## CsCl-type NiAl, (110) surface, 8.2 Å thick
optB86b-vdW results
work function Φ: 4.91 eV
lab value: work function 4.81 eV (CsCl structure (B2), (110) face, photoemission low-energy cutoff)

## Hf4CN (Cmmm, #65), (010) surface, 15.2 Å thick
DFT (LDA) results
work function Φ: 3.00 eV

## PtNiAl3, (11-20)-oriented film, t ≈ 8 Å, outermost Al atoms replaced with Ru
DFT-PBEsol results
remark: doubtful
work function Φ: 4.96 eV

## SrAlSi (P-6m2, #187), (11-20) surface, 10.6 Å thick
DFT-PBEsol results
work function Φ: 3.75 eV

## LaNi2Ge2 (I4/mmm, #139), (100) surface, 6.2 Å thick
DFT-PBEsol results
work function Φ: 3.84 eV

## cubic SrSi2, (001) surface, 9.8 Å thick
DFT-r2SCAN results
work function Φ: 3.59 eV

## Hf2Ta3C5 (Immm, #71), (010) surface, 6.8 Å thick
WC results
work function Φ: 3.35 eV

## ordered TiSe0.5S0.5 (P-6m2, #187), (11-20) surface, 8.2 Å thick
DFT-PBEsol results
work function Φ: 3.79 eV

## Hf3CN2 (Immm), (001) surface, 9.6 Å film
DFT-PBEsol results
work function Φ: 2.92 eV

## Ti3GaAl2 (P2/m, #10), (001) surface, 20.8 Å thick
DFT (LDA) results
work function Φ: 4.57 eV

## HfZrZn, (110) film, about 9 Å thick
RPBE results
work function Φ: 3.98 eV

## Zr2CSi (Pmc2_1, #26), (010) surface, 10.1 Å thick
DFT-r2SCAN results
work function Φ: 3.85 eV